crystal  symmetry  measured  method  remark  V/N [A^3/atom]
In2Ga2BAs5  R3m  -  DFT (r2SCAN)  -  23
theta-alumina  -  volume = 9.37 Å³/atom (diffraction)  DFT (PBEsol)  -  9
In4PAs3  Pmn21  -  DFT (PBEsol)  -  27
Cu3Au-type SnNi₃  -  volume = 13.03 Å³/atom (diffraction)  DFT (PBEsol)  -  12
CuAgZnSnS₄  I4̄  -  MACE-MPA-0 (machine-learned potential)  -  22
CrSn₂  Fddd  -  DFT (r2SCAN)  not the ground state; doubtful  23
Lu₈O₈H₇F  R3m  -  DFT (r2SCAN)  -  12
Mg₃RhCu₂  P3̄m1  -  DFT (r2SCAN)  -  15
Ti₁₂Al₂SnPb  P3m1  -  hybrid DFT (HSE06)  -  17
Ti₂TeSe₆  C2/m  -  r2SCAN+D3(BJ)  -  25
LiCu₂AgO₄  Pmm2  -  DFT (r2SCAN)  -  11
Cr₂Rh₂C  R3̄m  -  DFT (PBEsol)  -  11
NiRhF₆  R3̄  -  DFT (PBEsol)  -  12
Cd₂ZnSe₃  P31m  -  DFT (r2SCAN)  -  27
Sr₂TiRuO₆  Fm3̄m  -  r2SCAN+D3(BJ)-ATM  -  12
FeCo₂Al₃  P4/mmm  -  EAM (force field)  -  13
Ta₅VCo₁₀  Immm  -  DFT (r2SCAN)  doubtful: it relaxed to a cell whose proportions differ from the given one's by over 8%  13
NbCoSi  Pnma  -  DFT (r2SCAN)  -  13
Zr₃O  P6₃22  Zr3O (R-3c): volume = 17.83 Å³/atom (diffraction)  MACE-MPA-0 (machine-learned potential)  -  18
Sc₄TaP₅  Immm  -  DFT (r2SCAN)  -  18
Pt₄ZnCd₂Al  Fmm2  -  DFT (r2SCAN)  -  16
BaPd₄Ge₄  I4/m  -  DFT (PBEsol)  -  20
Mn₂Rh₃Ge  Cmmm  -  PET-OMat-S (machine-learned potential)  -  14
TiSn4S8Se2  C2/m  -  PET-OMAD-S+D3(BJ) (machine-learned potential)  -  21
Ga3B5In4P8As4  C2  -  DFT (r2SCAN)  -  19
CoAuCuSn₃  P3̄m1  -  DFT (r2SCAN)  -  19
Cd2Zn3S3Se2  Imm2  -  hybrid DFT (HSE06)  -  23
BaSr₃Sn₂O₈  Cm  -  DFT (PBEsol)  -  15
NbVMoSi  Ama2  -  DFT (r2SCAN)  -  15
LiCdInTe3  P1  -  r2SCAN+D4  -  33
Ga2AlAs3  F222  -  DFT (PBEsol)  -  18
LaCuGe₂  Cmcm  -  PET-MAD-S 1.6 (machine-learned potential)  -  20